PBEsol predicts that W₂Nb₂C₃ [I4/mmm, No. 139] has a unit-cell parameter a of 4.341 Å and a unit-cell parameter c of 8.750 Å.
PBE+D3 gives S substituting for N (site 3 of 4) in Ge3N4 [P31c] (1 in 16) a total spin moment ms of the cell of 0.958 Bohr magnetons and a maximum spin magnetic moment on a single atom of 0.245 Bohr magnetons.
LDA predicts that Li₂ReCl₆ [R-3, No. 148] (remark: doubtful) has a harmonic mean of the directional hole effective masses of 2.313 m0.
PBEsol gives the (11-20) surface of InGa2As3 [P3m1] (4.1 Å film) an avg. NN distance rNN of 2.447 Å, a vertical distance between the film's topmost and bottommost nuclei of 2.841 Å and a shortest interatomic distance of 2.411 Å.
PBE+D3(BJ) predicts that an ultrathin sheet of SbGaSe₂Te [Cm, No. 8] (1-layer) (remark: doubtful) has an ionization potential (IP) of 4.75 eV.
PBE predicts that PbSb2O6 [P-31m] has a static dielectric constant of 17.5.
PBE+D3(BJ) gives Mg3CdH8 [Cmmm] a harmonic mean of the directional hole effective masses of 0.639 m0.
SevenNet-l3i5 (machine-learned potential) gives InAl₃O₆ [R3, No. 146] a V/N of 9.7 A^3/atom.
PBE+D3(BJ) predicts that Cs₂Au₂I₅Br [Fmm2, No. 42] has a harmonic mean of the directional hole effective masses of 0.243 m0.
MS2 predicts that an ultrathin sheet of 3R-NbSe₂ [R3m, No. 160] (4 layers thick) has a theoretical band-gap energy of 0.00 eV. As measured, bulk NbSe2 (2H, P63/mmc) has a band gap of 0 eV (a metal, no gap).
LDA gives normal spinel Mg2SnO4 [Fd-3m] an E_f of -2.43 eV/atom.
PBE+rVV10L gives the (010) facet of C54 TiGe₂ [Fddd, No. 70] (thickness t = 6.5 Å) an electron work function of 4.61 eV.
PBEsol predicts that neutral interstitial P in Ga₂AlN₂P [Cm, No. 8] (24-atom host supercell) has a maximum change in position of a host atom of 0.761 Å.
PBE predicts that Sc₄Ga₃AlN₈ [Cm, No. 8] has a theoretical band-gap energy of 0.81 eV.
PET-OMAD-S (machine-learned potential) gives brookite TiO₂ a V/N of 10.6 A^3/atom. In the lab, it shows a volume of 10.72 Å³/atom (diffraction).
PBE+D3(BJ) gives BiSbSe₂Te [R3m, No. 160] a V/N of 28.9 A^3/atom.
PBE0 predicts that a neutral O monovacancy (next to 2 Zr) in Pb₂ZrTiO₆ [Pmm2, No. 25] (30-atom host supercell) (remark: doubtful) has a theoretical width of the largest electronic gap close to EF of 2.363 eV.
PBE predicts that a Pb dopant on an As site in Au₃AsS₃ [R3c, No. 161] (1/4 substitution) (remark: doubtful: it includes the strain energy of another functional's geometry) has a substitution energy E_sub of -0.06 eV.
HSE06 gives the (001) facet of α-cristobalite SiO₂ [P4₁2₁2, No. 92] (thickness t = 8.8 Å) a theoretical direct band gap of 5.421 eV. Experiment gives bulk SiO2 (P42/mnm) an optical gap of 8.75 eV (single crystal, 290 K, optical absorption threshold).
PBEsol gives the (001) facet of FeB-type MnB [Pnma, No. 62] (thickness t = 6.1 Å) an electron work function of 4.90 eV.
HSE06@PBE gives an ultrathin sheet of BiTeCl [P6₃mc, No. 186] (1-layer) a theoretical band-gap energy of 2.45 eV. Measurements on bulk BiTeCl (polar hexagonal layered, P63mc) find a band gap of 0.7 eV (optical spectroscopy).
PET-OMat-S (machine-learned potential) gives TiRe₂ [P6₃/mmc, No. 194] a B0 of 259 GPa.
PBEsol gives a neutral Cd monovacancy (site 3 of 4) in Cd₄Zn₄STe₇ [P1, No. 1] (pure-element reservoirs, 32-atom supercell) (remark: doubtful: it includes the strain energy of another functional's geometry) a defect formation enthalpy ΔHf of 2.39 eV.
PBE gives Li₄CuFeCl₈ [C2/m, No. 12] an electronic density of states near the Fermi level (within about 0.4 eV) of 0.291 states/eV per atom, a spin polarisation near the Fermi level of -47.56 % and a maximum spin magnetic moment on a single atom of 3.813 Bohr magnetons.